First-principles data

Compound; Symmetry; Case; Theory; Remark; Result; experiment
Cu3POSe3; Cm; H at an interstitial site (H_i); the study of a defect (r²SCAN, against HSE06's band edges); -; defect's formation energy in mid-gap, under the growth that favours it 1.24 eV; -
Ca2BiBr; I4_1/amd; carriers: holes; HSE06 hybrid DFT; -; "hole mass in HSE06, in the lightest direction 0.28 mₑ; hole mass in HSE06, in the heaviest direction 1.42 mₑ; assured density-of-states mass of the holes in HSE06 0.68 mₑ; complexity factor of the holes in HSE06 1.3; assured complexity factor of the holes in HSE06 1.2; least vertical distance from the holes' band to the next, near its edge, in HSE06 0.09 eV"; -
GeSi5C6; P31m; -; HSE06 hybrid DFT; -; calculated band gap 3.20 eV; -
double perovskite LiLa2SbO6; -; -; HSE06 hybrid DFT; -; calculated band gap 6.00 eV; -
ScTa24As16S16; Pm; -; r2SCAN meta-GGA; -; volume 18.4 Å³/atom; -
cristobalite-type BPO4; I-4; -; HSE06 hybrid DFT; -; net magnetic moment 0.00 μB/atom; -
Nb2CoSi2; C2/m; -; r2SCAN meta-GGA; -; "shear modulus 122 GPa; Young's modulus 307 GPa"; -
Bi3GaO6; Cmc2_1; (110) surface; r2SCAN meta-GGA; -; surface energy 0.37 J/m2; -
Mo3Ru; Pm-3n; (100) surface; r2SCAN meta-GGA; -; work function 4.45 eV; -
Y3Ni4; Cmcm; -; r2SCAN meta-GGA; -; bulk modulus 98 GPa; -
Ba5In3HfNb3O18; C2/m; -; r2SCAN meta-GGA; -; "density 6.92 g/cm³; energy above competing phases 34 meV/atom; cohesive energy 6.06 eV/atom"; -
Rh2InGa; Fm-3m; (110) surface; r2SCAN meta-GGA; -; work function 4.75 eV; -
Zn3Rh2TiO8; C2/m; -; r2SCAN meta-GGA; -; volume 10.8 Å³/atom; -
Sr5CuIn2; Ima2; -; r2SCAN meta-GGA; -; formation energy -0.31 eV/atom; -
In2Cr3O12; P2_1/c; -; HSE06 hybrid DFT; -; calculated band gap 3.97 eV; -
Cu12Al; Im-3; (310) surface; r2SCAN meta-GGA; -; work function 4.74 eV; -
Gd8Ta7WO32; C2; -; r2SCAN meta-GGA; -; "shear modulus 73 GPa; Young's modulus 190 GPa"; -
CoGa2Al; Cmcm; (111) surface; r2SCAN meta-GGA; -; work function 4.33 eV; -
Fe2AlB2; P4/mbm; -; r2SCAN meta-GGA; -; "shear modulus 168 GPa; Young's modulus 413 GPa"; Fe2AlB2 (Cmmm): shear modulus 107.7 GPa (298 K, mechanical resonance), Young's modulus 264.5 GPa (298 K, mechanical resonance)
Li7BiTe2; I4/mmm; -; r²SCAN+rVV10; -; formation energy -0.94 eV/atom; -
Sr2WO5; P21/c; N on O's site; r²SCAN, against HSE06's band edges; -; "defect's acceptor level, above the valence-band top 1.18 eV; depth of N's deepest level 1.18 eV"; -
ordered Ta0.5Nb0.5C; Fd-3m; -; r2SCAN meta-GGA; -; volume 11.2 Å³/atom; -
ErPt; Pm-3m; -; r2SCAN meta-GGA; -; "density 14.83 g/cm³; states at Fermi level 0.475 per eV per atom"; -
Zn5In4Ga4S17; I-4; (101) surface; r²SCAN+rVV10; -; surface energy 0.69 J/m2; -
Pr3Ni3Sb4; I-43d; -; r2SCAN meta-GGA; 4f moments left out; net magnetic moment 0.00 μB/atom; -
LiSi2N3; Cmc2_1; -; r2SCAN meta-GGA; -; formation energy -1.32 eV/atom; -
GdCu5In; R-3m; (11-23) surface; r2SCAN meta-GGA; -; surface energy 1.46 J/m2; -
MgBeSnSiN4; Pc; -; r2SCAN meta-GGA; -; formation energy -0.90 eV/atom; -
ordered CdSe0.75S0.25; I-42m; -; r2SCAN meta-GGA; -; volume 27.9 Å³/atom; -
Sc5Ir4Si10; P4/mbm; -; r2SCAN meta-GGA; -; "shear modulus 65 GPa; Young's modulus 170 GPa"; -
Ti4(CN2)N4; Immm; (100) surface; r2SCAN meta-GGA; -; surface energy 0.85 J/m2; -
Mo2ZnN; P6_3/mmc; (10-12) surface; DFT (PBEsol); -; work function 4.59 eV; -